DFT results

monoclinic CaSnBr₄ (space group C2/m) was studied in rVV10 (remark: without LO-TO splitting), where its top zone-centre optical mode equals 206 cm^-1. BeCd2O3 (space group Imm2) was studied in DFT-PBEsol (remark: without LO-TO splitting), where its top zone-centre optical mode equals 748 cm^-1. Within DFT-r2SCAN, SiO2 (space group C2) (-1.6% biaxial strain in the (010) plane) (remark: without LO-TO splitting) is found to have a top zone-centre optical mode of 1224 cm^-1. As measured, unstrained SiO2 (rutile (stishovite), P42/mnm) has a highest zone-centre phonon of 967 cm⁻¹ (Raman scattering). SnO2 (space group Pnma) (on the lattice of TiO2) was studied in DFT-r2SCAN (remark: without LO-TO splitting), where its top zone-centre optical mode equals 846 cm^-1. When unstrained SnO2 (rutile (cassiterite), P42/mnm) is measured, the highest zone-centre phonon is 773 cm⁻¹ (Raman).